Calculated properties

* tetragonal Nb5Sb4 (I4/m): r2SCAN meta-GGA volume 21.5 Å3/atom [experimental value: volume 21.02 Å³/atom (diffraction)]
* cubic Na2Ba2O3 (I213): r2SCAN meta-GGA volume 19.6 Å3/atom
* monoclinic CaCd2TeO6 (P21/c): r2SCAN meta-GGA volume 12.7 Å3/atom
* rhombohedral ScMgB2N (R3m): r2SCAN meta-GGA volume 10.4 Å3/atom
* rhombohedral KY(CN2)2 (R-3m): r2SCAN meta-GGA volume 15.9 Å3/atom
* orthorhombic Sr3SiI2 (Immm): r2SCAN+rVV10 volume 37.3 Å3/atom
* monoclinic InSb2S4Cl (P21/m): r2SCAN+rVV10 volume 24.8 Å3/atom [experimental value: InSb2S4Cl (C2/m): volume 24.32 Å³/atom (293 K, diffraction)]
* RaBaZnN2 (P4/mmm): r2SCAN+rVV10 volume 23.1 Å3/atom
* Na2Ca(O2)2 (C2/m): r2SCAN+rVV10 volume 12.4 Å3/atom
* hexagonal InTaS2 (P-6m2): r2SCAN meta-GGA volume 20.9 Å3/atom
* tetragonal SbBr2 (I4/mcm): r2SCAN+rVV10 volume 30.5 Å3/atom
* cubic Sc3CdC (Pm-3m): r2SCAN meta-GGA volume 18.9 Å3/atom
* rhombohedral SbCN3 (R-3c): HSE06 hybrid DFT volume 9.5 Å3/atom
* hexagonal CaZnPb (P63mc): r2SCAN meta-GGA volume 24.8 Å3/atom
* tetragonal Y3H4O2 (I4/mmm): DFT (PBE) volume 12.9 Å3/atom
* tetragonal Ra2GaPN4 (I-4): r2SCAN meta-GGA volume 15.7 Å3/atom
* trigonal lead metavanadate (PbV2O6) (P-3): r2SCAN meta-GGA volume 12.9 Å3/atom
* Sr2Pd4P3 (I-4m2): r2SCAN meta-GGA volume 19.0 Å3/atom
* tetragonal La3NiN3 (P4/mmm): r2SCAN meta-GGA volume 17.6 Å3/atom
* hexagonal Rh6BiAs4 (P-6m2): r2SCAN meta-GGA volume 15.8 Å3/atom
* tetragonal zinc germanate (Zn2GeO4) (I-42d): r2SCAN meta-GGA volume 12.0 Å3/atom [experimental value: Zn2GeO4 (R-3): volume 13.41 Å³/atom (diffraction)]
* orthorhombic sodium fluoroborate (NaBF4) (Pnma): r2SCAN meta-GGA volume 11.2 Å3/atom [experimental value: NaBF4 (Cmcm): volume 12.11 Å³/atom (diffraction)]
* cubic Sr2CoH6 (Fm-3m): r2SCAN meta-GGA volume 11.2 Å3/atom
* trigonal Li3Pd2Au (P-3m1): r2SCAN meta-GGA volume 14.4 Å3/atom
* SrPt2As2 (P4/nmm): r2SCAN+rVV10 volume 19.8 Å3/atom
* orthorhombic ZnBr3Cl (Pmma): r2SCAN+rVV10 volume 29.2 Å3/atom
* orthorhombic Lu2YS4 (Cmmm): r2SCAN meta-GGA volume 22.5 Å3/atom
* orthorhombic Ca3La(BO3)3 (Ama2): DFT (PBEsol) volume 12.6 Å3/atom
* hexagonal AlNbO3 (P-6m2): r2SCAN meta-GGA volume 10.2 Å3/atom
* LaIr2GeSi (I4mm): r2SCAN meta-GGA volume 18.2 Å3/atom
* triclinic RbInSi2S6 (P1): r2SCAN+rVV10 volume 24.2 Å3/atom
* tetragonal NaCaP (P4/nmm): DFT (PBEsol) volume 22.4 Å3/atom